## AuPd₆Fe [No. 123], +1.5% isotropic strain within the (110) plane
PBE results
DOS within ~0.2 eV of E_F: 0.994 states/eV per atom
spin polarization near the Fermi level: -33.44 %
largest atomic spin magnetic moment: 3.309 μ_B
E_strained − E_unstrained: 5.557 meV per atom
mean biaxial stress (tension positive): 3.836 GPa

## SnC [No. 194]
PET-OMat-S+D3(BJ) (machine-learned potential) results
cell volume per atom: 21.2 A^3/atom

## Al₄P₂AsSb [No. 160]
GFN1-xTB (tight binding) results
remark: without LO-TO splitting
highest-frequency Γ mode without LO–TO splitting: 455 cm⁻¹

## ZnFeGeO₄ [No. 62]
PBE+U results
cell volume per atom: 11.9 A^3/atom

## Ga-I, at 4 gigapascals
PET-OMat-S (machine-learned potential) results
remark: without LO-TO splitting
highest-frequency Γ mode without LO–TO splitting: 251 cm⁻¹
observed: Ga (Cmce) at ambient pressure: highest zone-centre phonon = 246 cm⁻¹ (Raman scattering)

## AlCuNi₆ [No. 123], +3.6% shear deformation between [001] and [110]
PBEsol results
magnetic moment per atom: 0.26 Bohr magnetons per atom

## VNa₃O₄ [No. 121], +2.4% isotropic strain within the (001) plane
PBEsol results
length of lattice vector a: 5.119 Å
c-axis lattice parameter: 9.191 Å
ρ_calc: 2.536 g/cm3
mean NN distance: 1.946 Å
shortest V–neighbor distance in the first coordination shell: 1.723 Å
largest V–ligand distance in the first coordination shell: 1.723 Å
observed: unstrained VNa3O4 (cubic): density = 2.722 g/cm³

## AgCs₂SbCl₆ double perovskite [No. 225], +2% isotropic strain within the (110) plane
PBEsol+D3(BJ) results
effective mass of electrons: 0.35 m_e

## Sn₂ZrBa₃O₉ [No. 65], -1.5% isotropic strain within the (001) plane
PBE results
largest Ba–ligand distance in the first coordination shell: 2.980 Å
(001) out-of-plane strain: 0.952 %

## GdLaO₃ [No. 156], -2% isotropic strain within the (0001) plane
MACE-MPA-0 (machine-learned potential) results
E_strained − E_unstrained: 9.691 meV per atom
mean biaxial stress (tension positive): -5.154 GPa

## ZrTiS2Se2, sheet, +2% uniaxial strain in its plane, at right angles to a shortest lattice vector
PBEsol results
work function: 5.51 eV

## MgCl2 [Pmma]
r2SCAN+D4 results
cell volume per atom: 22.7 A^3/atom
observed: MgCl2 (P-3m1): volume = 22.68 Å³/atom (diffraction)